According to r2SCAN, the (10-14) face of trigonal Ti5N4 (P-3m1) has a γ_surf of 1.81 J/m^2.

According to r²SCANh, triclinic PdCd7Ag16Ge8S32 (P1) has a computed VBM–CBM gap of 0.88 eV.

According to the study of a defect (r²SCAN, against HSE06's band edges), the H_i defect in monoclinic TiLa4O4Se4 (C2/m) has a defect formation energy E_f (E_F at midgap, most favorable chemical potentials) of 0.72 eV.

At the HSEsol level, monoclinic Sn8PdZn15O32 (C2/m) shows a computed E_g (with SOC) of 1.53 eV, a density ρ of 6.64 g/cm^3 and a formation energy with respect to competing phases of 37 meV per atom.

According to r2SCAN, the (110) face of tetragonal GaAuO2 (P42/mmc) has a γ_surf of 0.56 J/m^2.

At the r2SCAN level, the (104) face of tetragonal Al3ZnFeMn3 (P4mm) shows a γ_surf of 1.52 J/m^2.

According to r2SCAN, the (0001) face of 2H-NbSe2 (P63/mmc) has a γ_surf of 0.05 J/m^2.

At the r²SCAN+D4 level, 1T-TiTe2 shows a sliding barrier ΔE_slide of 2.74 meV/Å² and a sliding energy barrier (higher value if there are two interlayer gaps) of 2.74 meV/Å².

According to r2SCAN, CsK3Lu4Hf4O16 (C2/m) has a formation energy from the elements of -3.30 eV/atom.

According to r2SCAN, the (001) face of orthorhombic Au3Y (Pmmn) has a γ_surf of 0.97 J/m^2.

At the HSE06 level, cubic Li2O (Fm-3m) shows a computed minimum direct band gap of 7.10 eV.

According to r²SCAN+rVV10, monoclinic TcCd8Hg3Te8Se4 (Cm) has a density ρ of 6.26 g/cm^3, a formation energy with respect to competing phases of 124 meV per atom and a cohesive energy per atom of 2.44 eV/atom.

According to PBEsol, tetragonal Co4La3Si2B2Br (I-4m2) has a density ρ of 6.41 g/cm^3, a formation energy with respect to competing phases of 35 meV per atom and a N(E_F) of 0.54 per eV per atom.

According to r²SCAN+U+rVV10, monoclinic Ni3H2N8O24 (P21/c) has an exfoliation energy per unit area of 11.6 meV/Å².

According to r2SCAN, orthorhombic OsReB3 (Pnnm) has a compression modulus of 359 GPa.

At the r²SCAN+U level, monoclinic TiMnO4 (P2/c) shows a highest magnetic moment on any atom of 2.59 μ_B, a μ_0M_s of 0.00 T and a ferromagnetic stabilization energy relative to the lowest competing magnetic order of -4 meV per magnetic atom.

At the r2SCAN level, orthorhombic Ru2GdSi (Cmcm) shows a compression modulus of 158 GPa.

According to r2SCAN, the (0001) face of hexagonal Ga3Lu (P63/mmc) has a γ_surf of 1.14 J/m^2.

According to r²SCAN+rVV10, rhombohedral Sn4Ga2In2Ba5Br2 (R-3m) has a compression modulus of 32 GPa.

At the r2SCAN level, Hg2Ni2O7 (Fd-3m) shows a compression modulus of 189 GPa.

According to HSE06, hexagonal NbTaK2Te4 (P-6m2) has a computed minimum direct band gap of 0.90 eV and a computed E_g (with SOC) of 0.62 eV.

According to r2SCAN, monoclinic HfScLi2N3 (P21/m) has a computed VBM–CBM gap of 1.71 eV.

At the r2SCAN level, MnFe4Ga (P-1) shows a formation energy from the elements of -0.05 eV/atom.

At the a search for surface states (r²SCAN+rVV10) level, orthorhombic BeZnMg2Te4 (Pmn21) (remark: may differ on a face or cut of like energy) shows a computed surface E_g with a semi-local functional of 2.32 eV.

At the r²SCAN, against HSE06's band edges level, the P_Se defect in tetragonal BeMgSe2 (I-42d) shows a depth of the donor charge transition level from the CBM of 2.89 eV, a depth of the deepest CTL from the closest band edge of 1.23 eV and a P acceptor ionization energy of 1.23 eV.

At the r2SCAN level, tetragonal Co2KGe2 (I4/mmm) shows a shear modulus μ of 25 GPa and an elastic modulus (E) of 49 GPa.

At the r2SCAN level, delafossite AgFeO2 (R-3m) shows an atomic volume of 12.4 Å3/atom. As measured, AgFeO2 (R-3m) has a volume of 12.39 Å³/atom (diffraction).

At the r2SCAN level, cubic Pt24Mn7K (Pm-3m) shows a compression modulus of 203 GPa.

According to r2SCAN, tetragonal BeHgF4 (I41/amd) has a total magnetic moment per atom of 0.00 Bohr magnetons per atom.

According to r²SCAN+rVV10, the (001) surface of Ba2HfO4 (I4/mmm) has a semilocal ionization energy of 3.92 eV and a semilocal EA of 0.16 eV.

According to r2SCAN, tetragonal Bi2Al2Ru6Ti6K (P-4m2) has a formation energy from the elements of -0.66 eV/atom.

According to DD-r²SCANH, 27R-SiC has a computed VBM–CBM gap of 3.28 eV. Experimentally, SiC (α, P63mc) has a band gap of 2.99 eV (300 K).